With PBE, we obtain for HfSi$_{3}$O$_{8}$ (space group P3) a calculated smallest direct gap of 5.010 eV.
With PBE, we obtain for Ti$_{5}$CN$_{4}$ (space group Immm) a volume of 9.7 Å³ per atom.
With PBE, we obtain for CdI2-type palladium ditelluride (at 1.5 GPa) a volume of 24.5 Å³ per atom. Experiment gives PdTe2 (P-3m1) at ambient pressure a volume of 23.90 Å³/atom (113 K, diffraction).
Calculations on GaIn$_{3}$P$_{2}$As$_{2}$ (space group Pm) with PET-OMat-S (machine-learned potential) yield an energy of formation of -0.23 eV per atom.
Calculations on ZrTiCaPbO$_{6}$ (space group F$\bar{4}$3m) with PBE yield an energy of formation of -2.75 eV per atom.
With PBEsol, we obtain for 4H-SiC (space group P63mc) (remark: without LO-TO splitting) a top optical phonon of 906 cm⁻¹. When SiC (3-layer polytype, F-43m) is measured, the highest zone-centre phonon is 795 cm⁻¹ (Raman).
With HSE06, we obtain for ScAlIn$_{2}$N$_{4}$ (scandium aluminum indium nitride) (space group P2/m) (+1% biaxial strain in the (001) plane) a calculated band gap of 1.76 eV.
Calculations on a two-dimensional structure of Ga$_{2}$SeS (-1% biaxial strain in its plane) with PBE yield an energy relative to the unstrained cell of 1.903 meV/atom and a mean in-plane stress, positive in tension of -0.972 N/m.